First-principles data

Formula, Symmetry, Case, observed, Theory, V/N [A^3/atom]
CaBi2ZrO6, R-3, -, -, DFT-r2SCAN, 15
Y3In3Bi2O14, C2, -, -, SevenNet-0 (machine-learned potential), 14
TaIr2Cu, I4/mmm, -0.8% biaxial strain in the (001) plane, -, DFT-HSE06, 14
BaLaN, P4/nmm, -, -, DFT-r2SCAN, 32
ordered Zr0.5Ti0.5NiGe2, P4mm, -, -, HISS, 15
ordered GaP0.4As0.6, C2, -, -, DFT-r2SCAN, 22
K2PCl5, I4mm, -, -, SevenNet-l3i5 (machine-learned potential), 29
ordered NbW0.5Mo0.5, Cmm2, -, -, optB88-vdW, 17
GeO, P213, -, -, DFT-HSE06, 14
V5Mo3, P4/mmm, -, -, DFT-r2SCAN, 14
Fr2MnI6, Fm-3m, -, -, DFT-HSE06, 46
MgMoN2, P63/mmc, +1% uniaxial strain along [0001], "unstrained MgMoN2 (P63/mmc): volume = 9.68 Å³/atom (298 K, diffraction)", DFT-r2SCAN, 10
ordered Cu2Al0.5Ga0.5S3, Cm, +2.4% biaxial strain in the (001) plane, -, DFT-r2SCAN, 19
body-centered cubic vanadium, -, +1.5% uniaxial strain along [111], unstrained V (Im-3m): volume = 13.78 Å³/atom (diffraction), AM05, 13
ordered Zr2Fe2Al0.5Ga0.5, C2/m, -, -, DFT-HSE06, 16
CoSnPb, Ima2, -, -, DFT-HSE06, 19
W2Rh, Fd-3m, -, -, DFT-r2SCAN, 16
SrAuLiSi2, I-4m2, -, -, r²SCAN+SOC, 19
V2Se5, C2/c, -, -, DFT-PBEsol, 20
ordered Sr0.5Ca0.5WO4, I-4, -, -, DFT-r2SCAN, 14
MgRhNiIn, F-43m, -, -, DFT-HSE06, 15
Y2PtAg, Amm2, -, -, r²SCAN+SOC, 23
Cu3Au-type Mn3Ge, -, +1% biaxial strain in the (001) plane, -, PET-OMat-S (machine-learned potential), 12
HgPbS2, P-4m2, -, -, N12-SX, 31
Hf2PdAu3, P4mm, -, -, r²SCAN+SOC, 18
CsHf2N3, P-3m1, -, -, DFT (LDA), 15
La3FeBi, R3m, -1% biaxial strain in the (0001) plane, -, DFT (LDA), 27
NaLi2VS2Se2, Cmm2, -, -, DFT-r2SCAN, 32
LaScSe2, R3m, -, -, DFT-PBEsol, 23
TaCo2Al, Fm-3m, -2.25% uniaxial strain along [110], -, mBEEF, 13
barium aluminum niobate (Ba2AlNbO6), Fm-3m, -1.2% uniaxial strain along [111], -, rMS-RPBEl, 13
AuInGeO4, I-4, -, -, DFT-PBEsol, 15